Simulation summary

Q: What does r²SCAN give for Ni$_{11}$Zr$_9$ (I4/m)?
A: The volume is 15.9 Å³/atom.
Measurements on Ni11Zr9 (I4/m) find a volume of 16.13 Å³/atom (diffraction).

Task: estimate the GGA-PBE result for Ni$_4$CaCsAs$_4$ (P4/mmm).
Answer: volume 20.2 Å³/atom

Task: estimate the r²SCAN result for Ni4BiSb3 (P-6m2).
Answer: volume 17.7 Å³/atom

Task: estimate the r²SCAN result for NaMoO$_6$P (Fddd).
Answer: volume 14.5 Å³/atom
Measurements on NaMoO6P (P21/c) find a volume of 12.76 Å³/atom (diffraction).

Task: estimate the r²SCAN+rVV10 result for Rb$_3$BN$_2$ (I4/mmm).
Answer: volume 22.1 Å³/atom

Task: estimate the GGA-PBEsol result for Sn$_2$PbIr$_3$Th$_3$ (Amm2).
Answer: volume 22.4 Å³/atom

Task: estimate the GGA-PBEsol result for zincblende SiC.
Answer: volume 10.3 Å³/atom
Experimentally, it has a volume of 10.35 Å³/atom (diffraction).

Task: estimate the r²SCAN result for AlSrNaTeO$_6$ (F-43m).
Answer: volume 11.1 Å³/atom